Experimentally, MgSiO3 (Pnma) has a volume of 8.12 Å³/atom (diffraction) and a formation enthalpy of -1445.1 kJ/mol (perovskite (orthorhombic), 298 K). At the DFT (PBEsol) level, bridgmanite (MgSiO3) (compare: structure) shows a V_0 (PBEsol) of 8.19 A^3/atom and an E_f (PBEsol) of -2.741 eV per atom.
At the DFT (PBEsol) level, trigonal TiTa2VCr5 (P-3m1, no. 164) (compare: elements) shows a V_0 (PBEsol) of 13.48 A^3/atom and an E_f (PBEsol) of -0.143 eV per atom.